Computed values

DFT (PBEsol) gives trigonal Cu₂GaO₄Sc (P3̄m1, no. 164) (biaxially strained by +0.75% in the (0001) plane) a calculated smallest direct gap of 1.467 eV.

HSE06 hybrid DFT gives rhombohedral LaLuN₂ (R3̄m, no. 166) a calculated smallest direct gap of 1.067 eV.

PBE0 predicts that trigonal ordered In₀.₂₅Al₀.₇₅P₀.₅As₀.₅ (P3m1, no. 156) has a calculated smallest direct gap of 3.097 eV.

DD-r2SCANH predicts that cubic Na₂O₆OsSr (Fm3̄m, no. 225) has a calculated smallest direct gap of 2.769 eV.

GW (G0W0@r2SCAN) gives tetragonal As₃B₇N₄ (I4̄m2, no. 119) a calculated smallest direct gap of 0.972 eV.

r2SCAN-L gives α-cristobalite O₂Si (+1% [001] uniaxial strain) a calculated smallest direct gap of 5.975 eV. Measurements on unstrained O2Si (P42/mnm) find an optical gap of 8.75 eV (single crystal, 290 K, optical absorption threshold).

HSE06+D3(BJ) predicts that monoclinic ordered Hf₀.₅Zr₀.₅S₁.₅Se₀.₅ (Cm, no. 8) has a calculated smallest direct gap of 1.268 eV and a hole mass (harmonic mean over directions) of 0.508 m_e.

DD-RSH-CAM predicts that Cd2Hg2ZnS5 (R3m) (-1.5% biaxial strain in the (0001) plane) has a calculated smallest direct gap of 1.436 eV.

DFT (PBEsol) predicts that Pb3GeS3Se (R3m) (on the lattice of Pb3SnS3Se) has a calculated smallest direct gap of 0.311 eV.

GW (G0W0@PBEsol) gives trigonal CdF₆Sn (P312, no. 149) a calculated smallest direct gap of 7.490 eV.

MS2 predicts that rhombohedral Ca₂Cl₆InK (R3, no. 146) has a calculated smallest direct gap of 3.955 eV.

HSE06 hybrid DFT predicts that cubic ordered Ba₀.₂₅Sr₀.₇₅O (Pm3̄m, no. 221) (6 GPa) has a calculated smallest direct gap of 3.689 eV.

HISS predicts that rhombohedral ordered In₀.₈Al₀.₂As (R3m, no. 160) (lattice fixed to that of In₄AlP₅) has a calculated smallest direct gap of 1.815 eV.

r2SCAN meta-GGA gives tetragonal ClSbSr₄Te₂ (I4/mmm, no. 139) (+2.4% (100) biaxial strain, out-of-plane dimension fixed) a calculated smallest direct gap of 1.602 eV.

HSE06 hybrid DFT predicts that cubic Ag₃PS₄ (P4̄3m, no. 215) (biaxially strained by +1% in the (111) plane) has a calculated smallest direct gap of 1.971 eV, an energy relative to the unstrained cell of 0.905 meV/atom and a mean in-plane stress, positive in tension of 0.650 GPa. As measured, unstrained Ag3PS4 (Pmn21) has an optical gap of 2.43 eV (at room temperature, by diffuse reflectance).

SCAN0 predicts that trigonal AgLaLi₂P₂ (P3̄m1, no. 164) has a calculated smallest direct gap of 1.727 eV.